C11, by material and method

tetragonal RbH2PO4
- calculated, LDA: 106 GPa
- experiment: 63 GPa (single crystal)
- experiment: 67 GPa (tetragonal, single crystal, 299 K)
- experiment: 66.97 GPa (KDP type, single crystal)

zinc blende ZnS
- calculated, LDA: 115.6 GPa
- calculated, PET-MAD-S 1.6+D3(BJ) (machine-learned potential): 105.4 GPa
- calculated, PBEsol+D3(BJ): 111.8 GPa
- experiment: 104.6 GPa (cubic, 293 K)
- experiment: 107.9 GPa (cubic, single crystal, 298 K)
- experiment: 98.1 GPa (zinc blende)

α-Gd
- calculated, PBE0: 82.9 GPa
- calculated, PBE: 67.6 GPa
- calculated, LDA: 79.4 GPa
- experiment: 67.8 GPa (single crystal)
- experiment: 67.83 GPa (quoted from Palmer)
- experiment: 66.67 GPa (hexagonal, single crystal, 298 K)

α-Hg (R-3m)
- calculated, HSE06: 30.08 GPa
- calculated, HSE03: 29.6 GPa
- calculated, PBEsol: 58.56 GPa
- experiment: 36 GPa (rhombohedral, single crystal, 83 K)

α-As
- calculated, PBE: 121 GPa
- calculated, LDA: 162.8 GPa
- calculated, PBEsol: 145.5 GPa
- experiment: 123.6 GPa (α-As)
- experiment: 130 GPa (trigonal, single crystal, 298 K)
- experiment: 130.2 GPa (single crystal, ultrasonic pulse echo)

HoNi2B2C (I4/mmm)
- calculated, r2SCAN: 306 GPa
- experiment: 294.7 GPa (77 K, sound velocity)

rhombohedral Sb (R-3m)
- calculated, LDA: 102.7 GPa
- calculated, PBE0: 103 GPa
- calculated, PBE: 88.81 GPa
- experiment: 101 GPa (trigonal, single crystal, 298 K)
- experiment: 99.4 GPa (295 K, quoted from Pace et al.)
- experiment: 101.3 GPa (single crystal, 295 K)

trigonal LiNbO3
- calculated, PBE0: 207 GPa
- calculated, r2SCAN: 206.8 GPa
- calculated, LDA: 219 GPa
- experiment: 202 GPa (single crystal, 298 K)
- experiment: 203 GPa (trigonal, 298 K)

ZnTe (F-43m)
- calculated, PBE: 63.19 GPa
- calculated, r2SCAN: 71.9 GPa
- calculated, LDA: 78.27 GPa
- experiment: 71.3 GPa (cubic)
- experiment: 73.7 GPa
- experiment: 71.34 GPa (cubic, single crystal, 298 K, constant E)
- experiment: 71.1 GPa (B3, single crystal, 295 K)

body-centered tetragonal NbO2 (I41/a)
- calculated, LDA: 355 GPa
- calculated, r2SCAN: 395 GPa
- calculated, PBEsol: 372.4 GPa
- experiment: 433 GPa (295 K, ultrasonic velocities)

Sr (Fm-3m)
- calculated, LDA: 17.31 GPa
- calculated, HSE06: 14.5 GPa
- calculated, PBE: 15.26 GPa
- experiment: 17 GPa (from measured phonon spectra)
- experiment: 14.7 GPa (single crystal, 298 K)

cubic diamond (C)
- calculated, LDA: 1105 GPa
- calculated, PBE: 1052 GPa
- calculated, HSE06: 1137 GPa
- experiment: 1076 GPa (diamond, single crystal, 298 K, adiabatic)
- experiment: 1076.4 GPa (cubic, 298 K)
- experiment: 1079 GPa (diamond, single crystal, 298 K, adiabatic)

xenotime-type LuPO4
- calculated, LDA: 332 GPa
- calculated, r2SCAN: 305 GPa
- calculated, PBE: 254 GPa
- experiment: 320 GPa (Brillouin scattering)

rock-salt LiF
- calculated, LDA: 159.5 GPa
- calculated, PBE: 110 GPa
- calculated, r2SCAN: 139 GPa
- experiment: 113.97 GPa (NaCl type, single crystal, 298 K)
- experiment: 111 GPa (rock-salt, single crystal, 293 K)
- experiment: 117.7 GPa (adiabatic)
- experiment: 113.7 GPa (single crystal)

α-MnS
- calculated, PET-OMat-S (machine-learned potential): 148.1 GPa
- calculated, PBEsol: 172.3 GPa
- calculated, r2SCAN: 131.5 GPa
- experiment: 143 GPa (NaCl structure)

zinc-blende ZnSe (F-43m)
- calculated, PBE0: 87.6 GPa
- calculated, LDA: 97.43 GPa
- calculated, PBEsol: 89.46 GPa
- experiment: 85.9 GPa (295 K, ultrasonic pulse echo)